First-principles data

We ran HISS on CaZnAsH (R-3m) and found that its computed band gap is 1.82 eV. When YInSe2S (Cm) is calculated with HSE06+D3, the computed band gap is 1.38 eV. We ran PBEsol+D3(BJ) on Bi2Sb2Te3 (R-3m) and found that its computed band gap is 0.00 eV. When Ca2AgAu3Ge2S8 (P2, No. 3) is calculated with BLYP, the computed band gap is 1.10 eV. We ran DFT-PBEsol on the (100) TiVO4 surface (Pmma, No. 51) (7.6 Å thick film) and found that its computed band gap is 0.00 eV. We ran hybrid DFT (HSE06) on the (010) LaLu2AlO6 surface (Pmn21, No. 31) (11.1 Å thick film) and found that its computed band gap is 4.15 eV. When a (100) film of ScPd5Ag2 (t_film ≈ 8 Å, surface ∥ parent {110}_tet, Au replacing the outermost Ag) is calculated with DFT (r2SCAN), the computed band gap is 0.00 eV. We ran DFT (LDA) on a (110) film of Ba2Zn (approximately 12 Å thick, with Hf on the outermost Ba sites) and found that its computed band gap is 0.00 eV. When SrInGaS4 (I222, No. 23) is calculated with DFT-PBEsol, the computed band gap is 2.49 eV. When the (010) Al3BP3As surface (Pmm2, No. 25) (9.3 Å thick film) is calculated with DFT-PBEsol, the computed band gap is 0.00 eV. When the (110) CsPdBr3 surface (C2/c, No. 15) (12.7 Å thick film) is calculated with N12, the computed band gap is 0.99 eV. When the (100) In2PAs surface (Pca21, No. 29) (3.6 Å thick film) is calculated with GAM, the computed band gap is 1.80 eV. We ran DFT-PBEsol on the (001) surface of Pd6NiIn5 (Immm) (6.5 Å film) and found that its computed band gap is 0.00 eV. When the (010) Ba2SrReO6 surface (C2/m, No. 12) (6.0 Å thick film) is calculated with HSE03, the computed band gap is 0.00 eV. When plutonium (Fddd, No. 70) is calculated with hybrid DFT (HSE06), the computed band gap is 0.00 eV. As measured, it has a band gap of 0 eV (γ, orthorhombic, metallic, no gap). When iron diindium tetrasulfide (I-42m, No. 121) is calculated with hybrid DFT (HSE06) (remark: doubtful), the computed band gap is 1.53 eV. Experiment gives FeIn2S4 (alloy, Fd-3m) a band gap of 1.38 eV (300 K, optical transmission).